When BeZn5SSe5 (Pm) (at 1.5 GPa) is calculated with PET-MAD-S 1.6+D3(BJ) (machine-learned potential), the cell volume per atom is 20.4 Å³ per atom.
We ran DFT (r2SCAN) on CdHg3Zn4S8 (P3m1) and found that its cell volume per atom is 22.6 Å³ per atom.
When ZrRuCoSi2 (I-4m2) is calculated with DFT (LDA), the cell volume per atom is 14.0 Å³ per atom.
When unstrained AlPS4 (P222) is measured, the volume is 23.99 Å³/atom (diffraction). When aluminum thiophosphate (I-4) (+1.5% equibiaxial strain in (001)) is calculated with PET-OMat-S (machine-learned potential), the cell volume per atom is 24.1 Å³ per atom.
In experiments on PbS (Fm-3m), the volume is 26.06 Å³/atom (250 K, diffraction). When galena (PbS) (Fm-3m) is calculated with DFT (LDA), the cell volume per atom is 24.9 Å³ per atom.
When Sc2PdZn (Immm) is calculated with DFT (r2SCAN), the cell volume per atom is 18.2 Å³ per atom.
We ran HSE03 on Rh2Ni2Mg3In (Fmmm) and found that its cell volume per atom is 14.6 Å³ per atom.
We ran DFT (r2SCAN) on Ag2ScF5 (Immm) and found that its cell volume per atom is 14.4 Å³ per atom.
When RbNaZnO2 (I4mm) is calculated with DFT (PBEsol), the cell volume per atom is 19.5 Å³ per atom.
We ran vdW-DF2 on CaAg2Se2 (P-3m1) and found that its cell volume per atom is 25.8 Å³ per atom.
When SrSc2ZrO6 (P-3m1) is calculated with DFT (LDA), the cell volume per atom is 13.1 Å³ per atom.
When CsHO (Cmc21) (-1.5% biaxial strain in the (001) plane) is calculated with DFT (r2SCAN), the cell volume per atom is 18.3 Å³ per atom.
When Ca2PdAu (Fm-3m) (-0.5% equibiaxial strain in (110)) is calculated with DFT (r2SCAN), the cell volume per atom is 22.4 Å³ per atom.
When InGa5N3As3 (P3m1) is calculated with PET-MAD-S 1.6 (machine-learned potential), the cell volume per atom is 17.3 Å³ per atom.
We ran SevenNet-l3i5 (machine-learned potential) on Zn2Al2O5 (Ima2) and found that its cell volume per atom is 10.2 Å³ per atom.
When HfPt2Cu (P4/mmm) is calculated with optB88-vdW, the cell volume per atom is 15.9 Å³ per atom.
We ran r2SCAN+D3(BJ)-ATM on ZrTi3N4O2 (Amm2) and found that its cell volume per atom is 14.9 Å³ per atom.
In the lab, Sn (I41/amd) shows a volume of 27.06 Å³/atom (298 K, diffraction). We ran DFT (LDA) on beta-Sn (I41/amd) and found that its cell volume per atom is 26.1 Å³ per atom.
We ran DFT (PBEsol) on kesterite Cu2ZnGeS4 (I-4) (+2% biaxial strain in the (100) plane) and found that its cell volume per atom is 18.5 Å³ per atom.
When CsLiMnTe2 (I-4m2) (-0.8% equibiaxial strain in (001)) is calculated with DFT (PBEsol) (remark: not the ground state), the cell volume per atom is 30.7 Å³ per atom.
We ran DFT (r2SCAN) on TaRuRhCu (Pmmm) and found that its cell volume per atom is 14.0 Å³ per atom.
We ran rMS-RPBEl on In3GaP3As (Pm) (at 6 GPa) and found that its cell volume per atom is 23.5 Å³ per atom.
We ran hybrid DFT (HSE06) on Ca2Sc6O (Fm-3m) and found that its cell volume per atom is 25.0 Å³ per atom.
We ran DFT (PBEsol) on V3Mo2Rh (P4/mmm) and found that its cell volume per atom is 13.8 Å³ per atom.
When Ta3Ru (P4/mmm) is calculated with DFT (r2SCAN), the cell volume per atom is 16.9 Å³ per atom.
When Fe2RuZn3 (P4/mmm) is calculated with DFT (PBEsol), the cell volume per atom is 12.5 Å³ per atom.
We ran MS-PBEl on Sr2CaInO (P4/mmm) and found that its cell volume per atom is 27.5 Å³ per atom.
We ran DFT (r2SCAN) on ZnSc2In (Cmcm) and found that its cell volume per atom is 20.5 Å³ per atom.
We ran PET-OMAD-S (machine-learned potential) on Ba2Zn (I4/mmm) and found that its cell volume per atom is 40.2 Å³ per atom.
We ran PET-OMat-S (machine-learned potential) on FePt5 (Cmmm) and found that its cell volume per atom is 15.1 Å³ per atom.
When BaSr3Ni4Si4 (I4mm) (under 4 GPa pressure) is calculated with DFT (PBEsol), the cell volume per atom is 19.4 Å³ per atom.
We ran hybrid DFT (HSE06) on Sc2GeSe (R-3m) and found that its cell volume per atom is 20.9 Å³ per atom.